## cubic ordered Sn0.375Ge0.625 [P-43m]
vdW-DF-cx results
ΔE_f: 0.03 eV atom⁻¹

## cubic TlZnF3 [Pm-3m]
optB88-vdW results
average volume per atom: 14.6 Å³ per atom

## alpha-Si3N4 [P31c], +4.5% biaxial strain in the (11-20) plane
r2SCAN results
theoretical smallest direct gap: 4.982 eV
experimental value: unstrained Si3N4 (P31c): optical gap = 5.6 eV (powder, diffuse reflectance edge)

## hexagonal HfNiP [P-6m2], -1.2% biaxial strain in the (0001) plane
HSE06 results
lowest q = 0 optical phonon frequency ν_opt (minus sign if imaginary): 143.0 cm^-1